DFT results

r²SCAN+rVV10 predicts that Rb3Nd2HoTe6 in C2/m, No. 12 has an electron effective mass along [010] of 0.43 m₀, an electron effective mass along a of 0.43 m₀ and an out-of-plane (⊥ ab) electron effective mass m* of 0.73 m₀.
r²SCAN gives Ca4Au5Ge3 in Cm, No. 8 an average volume of calcium atoms by Bader partitioning of 13.6 Å^3, an average volume of gold atoms by Bader partitioning of 27.3 Å^3 and an average volume of germanium atoms by Bader partitioning of 21.9 Å^3.
r²SCAN predicts that CaZrP2 in R-3m, No. 166 has a Zr 4d orbital occupancy per atom of 2.8, a P 3p orbital occupancy per atom of 4.3 and a phosphorus 3p band centre (filled states only, Fermi level at zero) of -2.41 eV.
HSE06 predicts that Li2HgNiF6 in P2_1/c, No. 14 has a calculated bandgap energy of 3.75 eV.
r²SCAN+U predicts that Ba3NiGe2O8 in P-3m1, No. 164 has a G-modulus of 51.2 GPa, a Young's modulus E of 131 GPa, a transverse contraction ratio of 0.28, a mass density of 5.93 g/cm^3, a modulus of hydrostatic compression of 97.5 GPa and an AU of 0.55.
r²SCAN+rVV10 gives BiThNTe2 in P4/nmm, No. 129 a N(EF) with SOC of 0.05 per eV per atom.
r²SCAN+U gives NaCeSnCl6 in P-31c, No. 163 an energy separation to the next valence band of the same spin of 0.00 eV and a splitting between the highest spin-up and highest spin-down valence states of 0.67 eV.
r²SCAN+rVV10 gives (HBr)(HI) in Cm a V/N of 25.0 Å^3/atom.
r²SCAN+rVV10 predicts that C4H2KN3O in P2_1/c, No. 14 has a V/N of 13.2 Å^3/atom. As measured, it has a volume of 13.88 Å³/atom (298 K, diffraction).
r²SCAN gives YHfPd4Al2 in P-6m2 an electric field gradient (EFG) Vzz at yttrium nuclei of -5.85 ×10²¹ V/m², a quadrupole asymmetry parameter for yttrium of 0.00, an electric field gradient (EFG) Vzz at hafnium nuclei of -17.1 ×10²¹ V/m², a quadrupole asymmetry parameter for hafnium of 0.00, an absolute value of eQV_zz/h at the hafnium nucleus of 1389 MHz and a highest pure quadrupole resonance frequency of hafnium of 298 MHz.
r²SCAN predicts that Ta3Fe7NiPt in P3m1, No. 156 has a ρλ along the worst axis of 33.7 ×10⁻¹⁶ Ω m².
r²SCAN predicts that Sc2RhPt3Si4 in P-4m2, No. 115 has a ρλ along the worst axis of 14.9 ×10⁻¹⁶ Ω m².